Task: estimate the r2SCAN+rVV10 result for Li2PbGeBr6 (R3, rhombohedral).
Answer: ΔHf -1.15 eV per atom

Q: What does r2SCAN give for Sc4Rh7Si6 (Im-3m, cubic)?
A: The ⟨V_Bader⟩(Sc) is 10.1 Å³, the ⟨V_Bader⟩(Rh) is 18.3 Å³ and the ⟨V_Bader⟩(Si) is 14.7 Å³.

Q: What does r2SCAN+rVV10 shifted to the HSE06 gap give for CsYTeSe (R3m)?
A: The calculated absorption onset energy minus bandgap is 0.79 eV, the absorption threshold for vertical transitions at α = 10 μm⁻¹ is 3.09 eV, the direct optical absorption coefficient α at λ = 589 nm is 0.00 per μm and the photovoltaic efficiency limit of a 0.5 μm film from direct optical transitions is 4.5 %.

In experiments on CeAu2In (Fm-3m), the volume is 22.28 Å³/atom (diffraction).
Task: estimate the r2SCAN result for Heusler CeAu2In.
Answer: V/N 22.6 Å³/atom

Q: What does r2SCAN give for La2IrAu (R-3m, rhombohedral)?
A: The NN La–Ir separation is 2.90 Å and the NN La–Au separation is 3.18 Å.

Task: estimate the r2SCAN+rVV10 result for C2H5K2NO5S2 (P21/c, monoclinic).
Answer: b-axis hole mass mh,b 20 m₀, hole effective mass along a direction 16° from [10−1] 20 m₀ and mh* along [101] 25 m₀

Task: estimate the r2SCAN result for TiV (Pm, monoclinic).
Answer: compression modulus 110 GPa

Task: estimate the r2SCAN+rVV10 result for K2NaPaTe4 (P2/m, monoclinic).
Answer: conduction-band effective mass along b 3.4 m₀